First-principles data

Cu3Ir (R-3m)
functional: SevenNet-0 (machine-learned potential)
shear modulus (Hill average): 44.24 GPa
Young's modulus (Hill average): 122.1 GPa
elastic constant C11: 275.8 GPa
elastic constant C12: 167.9 GPa
elastic constant C13: 105.9 GPa
elastic constant C33: 233.4 GPa

BiSbSTe2 (R3m)
functional: r2SCAN+D4
shear modulus (Hill average): 14.45 GPa
Young's modulus (Hill average): 37.77 GPa
elastic constant C11: 65.35 GPa
elastic constant C12: 37.82 GPa
elastic constant C13: 19.27 GPa

NbMoTe3 (P21/m)
functional: PET-MAD-S 1.6 (machine-learned potential)
shear modulus (Hill average): 32.17 GPa
Young's modulus (Hill average): 81.74 GPa
Poisson's ratio (Hill average): 0.270
longitudinal speed of sound in a polycrystal: 3.637 km/s
transverse speed of sound in a polycrystal: 2.041 km/s
elastic Debye temperature: 232.6 K

W2HfTaN4 (Cm)
functional: PET-MAD-S 1.6 (machine-learned potential)
shear modulus (Hill average): 189.1 GPa
Young's modulus (Hill average): 467.0 GPa
highest zone-centre vibration of the computed cell: 645.8 cm⁻¹
energy relative to the Pmm2 order with 44% unlike pairs: 0.204 meV/atom
Poisson's ratio (Hill average): 0.234
longitudinal speed of sound in a polycrystal: 5.976 km/s

Hg5Se4Te (I-4m2)
functional: Stillinger-Weber (force field)
shear modulus (Hill average): 17.22 GPa
Young's modulus (Hill average): 46.23 GPa
elastic constant C11: 72.14 GPa
elastic constant C12: 32.73 GPa
elastic constant C13: 40.82 GPa
elastic constant C33: 67.14 GPa

rock-salt indium nitride (Fm-3m), in the unit cell of ScN
functional: DFT (PBE)
shear modulus (Hill average): 136.7 GPa
Young's modulus (Hill average): 352.3 GPa
elastic constant C11: 465.7 GPa
elastic constant C12: 183.3 GPa
elastic constant C44: 133.9 GPa

NiPdCoFe (Pmmm)
functional: MACE-MPA-0 (machine-learned potential)
shear modulus (Hill average): 90.75 GPa
Young's modulus (Hill average): 233.3 GPa
Poisson's ratio (Hill average): 0.285
longitudinal speed of sound in a polycrystal: 5.706 km/s
transverse speed of sound in a polycrystal: 3.128 km/s
elastic Debye temperature: 447.1 K

zinc-blende ZnS
functional: DFT (PBE)
shear modulus (Hill average): 23.13 GPa
Young's modulus (Hill average): 61.27 GPa
elastic constant C44: 32.39 GPa
transverse speed of sound in a polycrystal: 2.422 km/s
elastic Debye temperature: 295.1 K
lab value: shear modulus 30.9 GPa (isotropic average of measured elastic constants), Young's modulus 74.5 GPa (Cleartran), C44 46.13 GPa (β, single crystal), transverse speed of sound 2.776 km/s (295 K, Voigt-Reuss-Hill average of measured elastic constants), Debye temperature 310 K (sphalerite)